DFT results

r2SCAN+rVV10 predicts that monoclinic ScSbO4 (space group P2/c, monoclinic) has a density ρ of 5.52 g/cc and an energy of cohesion of 5.69 eV/atom. a fit to the RPA's screening (on r2SCAN's bands) gives monoclinic Al3CuPN5 (space group P2_1, monoclinic) a screening wave vector of 1.42 Å⁻¹. DFT-r2SCAN predicts that H in an interstitial position (H(i)) in tetragonal ZrAsP (space group P4/nmm, tetragonal) has a single-atom hydrogen binding energy in the host of -0.85 eV, a ΔV on adding one H atom of 6.2 Å³ and a H-induced change in net cell magnetic moment (one atom added) of 0.00 Bohr magnetons. DFT-r2SCAN gives a (10-14) slab of rhombohedral ThBaP2 (space group R-3m, rhombohedral) a surface energy σ of 0.6 J/m^2. DFT-r2SCAN predicts that a (11-2) slab of monoclinic Ta2Y5O12 (space group C2/m, monoclinic) has a surface energy σ of 1.0 J/m^2. DFT-r2SCAN predicts that monoclinic SnZn2SiN4 (space group Pc, monoclinic) has a volume per atom of 12 Å³ per atom. DFT-r2SCAN gives tetragonal BiAlTi5 (space group I4/mmm, tetragonal) a G of 39 GPa and an elastic modulus (E) of 104 GPa. DFT-r2SCAN predicts that orthorhombic KB4CN3 (space group Cmcm, orthorhombic) has a B0 of 94 GPa. r2SCAN+U gives triclinic VFeO4 (space group P-1, triclinic) a B0 of 97 GPa. In the lab, it shows a bulk modulus of 80 GPa (give or take 4, by x-ray diffraction under pressure, on a single crystal). DFT-r2SCAN gives monoclinic Mo2Zn2MgO9 (space group P2_1/m, monoclinic) a volume per atom of 15 Å³ per atom. the study of doping limits (r2SCAN, against HSE06's band edges) predicts that orthorhombic Nb5TaK6O18 (space group Pmm2, orthorhombic) has an EC − EF at the n-type doping limit of -1.29 eV. DFT-HSE06 gives orthorhombic MoVO5 (space group Pnma, orthorhombic) a computed bandgap energy of 2.1 eV. In the lab, MoVO5 (P4/n) shows an optical gap of 0.9 eV (direct allowed extrapolation, lower of two edges, photoacoustic spectroscopy). DFT-HSE06 predicts that trigonal Bi11GdGe12Te36 (space group P321, trigonal) has a computed bandgap energy of 0.9 eV. DFT-r2SCAN gives Mg15O14 (space group P4/mmm) a B0 of 107 GPa. DFT-r2SCAN gives trigonal Mo2Ti3Pt2N4 (space group P-3m1, trigonal) a B0 of 281 GPa. DFT-PBEsol predicts that the (310) surface of Nb5O4 (space group I4/m) has an electron work function of 4.2 eV. DFT-r2SCAN gives orthorhombic Ir2Co (space group Immm, orthorhombic) a computed bandgap energy of 0.0 eV. DFT-r2SCAN gives LuV18Te23Se10S3 (space group Pm) a volume per atom of 25 Å³ per atom. r2SCAN+rVV10 gives cubic BiLa3Te3 (space group P2_13, cubic) a density ρ of 7.33 g/cc, a formation energy ΔEcp relative to the most competing phases of -20 meV atom⁻¹ and an energy of cohesion of 4.99 eV/atom. DFT-HSE06 gives Cu3Cd2In3Si4S16 (space group P-4) a computed bandgap energy of 2.6 eV. r2SCAN+rVV10 predicts that monoclinic Mo5CrIn2S6 (space group Pm, monoclinic) has a formation energy per atom of -0.6 eV/atom. DFT-r2SCAN predicts that cubic InRhTi6 (space group Pm-3, cubic) has a formation energy per atom of -0.3 eV/atom. DFT-r2SCAN predicts that rhombohedral AuFe3MnN4 (space group R3m, rhombohedral) has a B0 of 151 GPa. r2SCAN+D4 predicts that TiTaSb3S4 (space group P1) has a density ρ of 5.51 g/cc, a formation energy ΔEcp relative to the most competing phases of 51 meV atom⁻¹ and a N(EF) of 0.29 per eV per atom.